Calculated properties

Task: estimate the DFT (LDA) result for Mo3Ru3Ge2Si (P-6).
Answer: volume per atom 14 A^3/atom

Q: What does PET-MAD-S 1.6 (machine-learned potential) give for V2GaO4 (Fd-3m) ((110) biaxial strain, ε = +2%)?
A: The volume per atom is 10 A^3/atom.

Task: estimate the PW91 result for TaW3 (Fm-3m).
Answer: volume per atom 17 A^3/atom

Task: estimate the PET-OMat-S (machine-learned potential) result for InGaAlP3 (P3m1).
Answer: volume per atom 23 A^3/atom

Task: estimate the DFT-PBEsol result for Nb2O5 (P2/m) (-3% uniaxial strain along [010]).
Answer: volume per atom 13 A^3/atom
In experiments on unstrained Nb2O5 (C2/c), the volume is 11.91 Å³/atom (diffraction).

Task: estimate the DFT-r2SCAN result for SnGe (P3m1).
Answer: volume per atom 29 A^3/atom

Task: estimate the PET-OMat-S (machine-learned potential) result for Cd4S3Se (Pm).
Answer: volume per atom 27 A^3/atom

Q: What does PET-OMAD-S (machine-learned potential) give for AlGa3N4 (Cm) (Cm order with 42% unlike pairs)?
A: The volume per atom is 11 A^3/atom.

Q: What does Stillinger-Weber (force field) give for CdZnSe2 (P3m1)?
A: The volume per atom is 25 A^3/atom.

Q: What does DFT-r2SCAN give for rutile NiF2 (P4_2/mnm) ((001) biaxial strain, ε = -1.6%)?
A: The volume per atom is 11 A^3/atom.
As measured, unstrained NiF2 (P42/mnm) has a volume of 11.11 Å³/atom (diffraction).

Q: What does SevenNet-l3i5 (machine-learned potential) give for CrS2 (Pnnm) (remark: doubtful: it relaxed to a cell whose proportions differ from the given one's by over 8%)?
A: The volume per atom is 16 A^3/atom.

Q: What does DFT-PBEsol give for NbP (P-6m2) ((0001) biaxial strain, ε = -0.75%)?
A: The volume per atom is 15 A^3/atom.

Q: What does DFT-PBE give for potarite (PdHg)?
A: The volume per atom is 18 A^3/atom.
Experiment gives it a volume of 16.95 Å³/atom (diffraction).

Q: What does PET-MAD-S 1.6 (machine-learned potential) give for ScB12 (Fm-3m) ((110) biaxial strain, ε = -1.5%)?
A: The volume per atom is 8 A^3/atom.
In experiments on unstrained ScB12 (Fm-3m), the volume is 7.80 Å³/atom (diffraction).

Q: What does r2SCAN+rVV10 give for FeTaSe4 (P-6m2) (ferromagnetic order) (remark: doubtful)?
A: The volume per atom is 21 A^3/atom.

Q: What does MACE-MPA-0 (machine-learned potential) give for Pb2HfTiO6 (Pmm2) (+1.6% biaxial strain in the (001) plane)?
A: The volume per atom is 14 A^3/atom.